trigonal Sn5Si2C [P3m1, trigonal], P = 8 GPa by GFN1-xTB (tight binding) (remark: without LO-TO splitting) → ω_max(Γ) 773 cm^-1
Al [Im-3m] by GGA-PBEsol → density of states within about 0.2 eV of the Fermi energy 0.428 states/eV per atom, orientationally averaged unscreened plasma frequency 13.59 eV, directionally averaged resistivity–mean free path product 4.470 10⁻¹⁶ Ω m², energy relative to the face-centred cubic (fcc) structure 106.3 meV/atom; vs experimental value: Al (Fm-3m): product of resistivity and mean free path 7.6 10⁻¹⁶ Ω m² (single crystal, by Fuchs' model, residual resistivity against thickness); Al (fcc, Fm-3m): plasma energy 14.75 eV (optical)
tetragonal Ti4Cr [I4/m, tetragonal], (001)-plane biaxial strain: +1.5% by GGA-PBEsol → density of states within about 0.2 eV of the Fermi energy 1.441 states/eV per atom, elastic strain energy 4.522 meV/atom, mean in-plane stress (negative in compression) 3.007 GPa
orthorhombic VMnIrNi [Pmmm, orthorhombic], +2% uniaxial strain parallel to [100] by MACE-MPA-0 (machine-learned potential) → lowest ω_opt(Γ) (< 0 if imaginary) 145.6 cm^-1
tetragonal AgBSe2 [I-42d, tetragonal] by DD-r²SCANH → computed VBM–CBM gap 2.84 eV
monoclinic RbNaCdO2 [C2/m, monoclinic] by r²SCAN+D3(BJ) → ΔH_f -1.32 eV atom⁻¹
BaSr3CaO5 [Cm] by r²SCAN → computed VBM–CBM gap 3.45 eV
orthorhombic V2Rh3 [Immm, orthorhombic], P = 16 GPa by r²SCAN → distance from V to its farthest first-shell neighbor 2.858 Å, relative change in volume ΔV/V_0 -5.441 %